First-principles data

Y2NiMnO6 (P21/c), temperature: 300 by Boltzmann equation in r²SCAN => mode-averaged phonon linewidth normalized by frequency at 300 K with the r2SCAN meta-GGA 1.7 %
FeLi2SiO4 (Pmn2_1) by r²SCAN+U => shear modulus of elasticity 48 GPa, Young's modulus (Y) 124 GPa
MoCoB (Pnma), (001) surface, no spin by r2SCAN => WF 4.63 eV
RhNb8Si2Sb4 (I-42m) by r2SCAN => imaginary part of the interband dielectric function averaged over 800–2500 nm 36.2, mean absorption cross section per unit volume of a small sphere in water at wavelengths from 700 to 1350 nm 4.0 μm² per μm³, mean absorption cross section per unit volume of a small sphere in water at wavelengths from 400 to 700 nm 13.3 μm² per μm³
orthorhombic Cr2B by r2SCAN => mean atomic volume 9.4 Å^3/atom [experiment: Cr2B (I4/mcm): volume 9.67 Å³/atom (diffraction)]
cubic BAs (F-43m) by HSE06 => mean atomic volume 13.6 Å^3/atom [experiment: volume 13.63 Å³/atom (diffraction)]
Sc5La3O12 (Ia-3d) by r2SCAN => formation enthalpy -3.76 eV per atom
In2ZnS4 (R3m) by r²SCAN+rVV10 => crystal density 4.42 g/cm^3, energy relative to competing phases 78 meV per atom, crystal binding energy relative to isolated atoms 3.51 eV per atom [experiment: In2ZnS4 ((III)a layered polytype, R3m): density 4.42 g/cm³]
Zr5In3C (P63/mcm) by r2SCAN => bulk modulus K 104 GPa
magnesite (MgCO3) by an optimally tuned hybrid => calculated energy gap 9.34 eV
Bi2OSe2 (P4/nmm) by strained cells' stresses (r²SCAN+rVV10) => longitudinal modulus used as AMSET input 98 GPa
AgCuHgSiS4 (I-4), (001) surface by r²SCAN+rVV10 (remark: may be polar) => surface energy σ 0.61 J/m^2